First-principles data

| Crystal | Space group | Case | lab value | Theory | Remark | Result |
|---|---|---|---|---|---|---|
| rhombohedral TiSnPtS6 | R3, no. 146 | - | - | HLE16 | doubtful | relative permittivity εr (electronic contribution, averaged over directions) 10.72; long-wavelength refractive index n∞ averaged over polarisation directions 3.274 |
| cubic Rh (rhodium) | Fm-3m, no. 225 | - | bulk modulus = 270.5 GPa (fcc) | PET-OMAD-S (machine-learned potential) | - | compression modulus 275 GPa |
| monoclinic ScSbSe3 | P21/m, no. 11 | - | - | DFT (PBEsol) | doubtful | relative permittivity εr (electronic contribution, averaged over directions) 13.31; long-wavelength refractive index n∞ averaged over polarisation directions 3.648 |
| orthorhombic BaAl2S4 (barium thioaluminate) | Cccm, no. 66 | - | - | DFT (r2SCAN) | - | cell length a 5.928 Å; b-axis lattice constant 11.02 Å; cell length c 11.06 Å; ρ_calc 2.937 g/cm3; ⟨dNN⟩ 2.398 Å |
| orthorhombic Al5SbAs4 | Immm, no. 71 | - | - | DFT (PBEsol) | - | DOS within ~0.2 eV of EF 0.376 states/eV per atom |
| tetragonal ZrTi3Ge2 | I4mm, no. 107 | - | - | PET-OMAD-S (machine-learned potential) | - | elastic tensor component C44 67.24 GPa; Poisson's ratio (Hill) 0.302 |
| cubic In4LaY | F-43m, no. 216 | - | - | DFT (PBEsol) | - | directionally averaged bare plasma frequency 3.125 eV; ρ × λ (directional average) 23.21 10⁻¹⁶ Ω m²; Poisson's ratio (Hill) 0.272; polycrystalline longitudinal elastic wave velocity vl 3.862 km/s; polycrystalline shear wave velocity 2.162 km/s; Debye temperature from elastic wave velocities 243.8 K |
| SrMoF6 | I4/m | +2% uniaxial strain along [110] | - | vdW-DF-C09 | - | net magnetization 0.2 μB per atom |
| tetragonal Hf2Nb2CN3 | P4mm, no. 99 | - | - | PET-OMAD-S (machine-learned potential) | - | elastic tensor component C44 118.8 GPa; Poisson's ratio (Hill) 0.244; polycrystalline longitudinal elastic wave velocity vl 6.483 km/s; polycrystalline shear wave velocity 3.774 km/s; Debye temperature from elastic wave velocities 558.0 K |
| hexagonal InSnSb | P63mc, no. 186 | - | - | DFT (r2SCAN) | - | cell length a 4.311 Å; cell length c 11.18 Å; ρ_calc 6.560 g/cm3; ⟨dNN⟩ 3.044 Å; shortest In–neighbor distance in the first coordination shell 3.129 Å; longest In bond length in the first coordination shell 3.202 Å |
| rhombohedral CaAl2S4 (calcium thioaluminate) | R-3m, no. 166 | - | CaAl2S4 (Fddd): optical gap = 4.83 eV (at 13 K, by optical absorption, on a single crystal) | GW (G0W0 from r2SCAN) | - | calculated minimum direct energy gap 3.535 eV |
| monoclinic Rb2Cd2SnTe4 | C2/m, no. 12 | fixed Cs2Cd2SnTe4 cell | - | hybrid DFT (HSE06) | - | calculated minimum direct energy gap 1.857 eV |